Formula & Symmetry & Case & Functional & Remark & Calculated band gap [eV] & lab value \\
\hline
WZ indium phosphide & - & at 0.5 GPa & hybrid DFT (HSE06) & - & 1.32 & InP (P63mc): band gap = 1.42 eV (nanostructure, 300 K, photoluminescence) \\
matlockite-type SrFCl & P4/nmm & +3% uniaxial strain along [100] & DFT (PBEsol) & - & 5.74 & - \\
orthorhombic lithium orthovanadate (Li₃VO₄) & No. 62 & +3% uniaxial strain along [001] & DFT (r2SCAN) & - & 4.26 & unstrained Li3VO4 (Pmn21): optical gap = 3.87 eV (single crystal, UV-visible transmission edge) \\
cubic ordered AlSb₀.₂₅P₀.₇₅ & No. 215 & +2% uniaxial strain along [001] & HSE06@PBE & - & 1.18 & - \\
monoclinic hafnium silicate (HfSiO₄) & No. 5 & at 4 GPa & HSE06@PBE & - & 6.86 & HfSiO4 (amorphous) at ambient pressure: band gap = 6.0 eV \\
orthorhombic Cr₂Ca₂O₅ & No. 55 & +2% biaxial strain in the (001) plane, other dimensions held & hybrid DFT (HSE06) & not the ground state; doubtful & 1.78 & - \\
Zr3Sn3N8 & R3 & - & DFT (PBEsol) & - & 1.08 & - \\
tellurium monoiodide (TeI) & - & two-dimensional structure, -1.5% biaxial strain in its plane & PBE+D3 & - & 0.72 & - \\
WMoSe2Te2 & P3m1 & -2.4% uniaxial strain along [1-100] & optB88-vdW & - & 0.69 & - \\
hexagonal AlScY₂O₆ & No. 187 & - & DFT (PBE) & - & 3.13 & - \\
cubic Ga₁₂Zr & No. 225 & - & DFT (PBEsol) & - & 0.00 & - \\
L21 InAu₂Lu & - & +3% biaxial strain in the (001) plane & LDA+SOC & - & 0.00 & - \\
Al3SbAs2 & P3m1 & -4.5% biaxial strain in the (0001) plane, other dimensions held & B3PW91 & - & 1.36 & - \\
hexagonal GeMgSeTe & No. 187 & - & DFT (LDA) & - & 0.58 & - \\
α-silicon nitride & No. 159 & -2.4% uniaxial strain along [0001] & HSE06@PBE & - & 5.78 & unstrained Si3N4 (P31c): optical gap = 5.6 eV (powder, diffuse reflectance edge) \\
rhombohedral Ag₅As & No. 155 & +1.6% biaxial strain in the (0001) plane, other dimensions held & PBE+D3 & - & 0.00 & - \\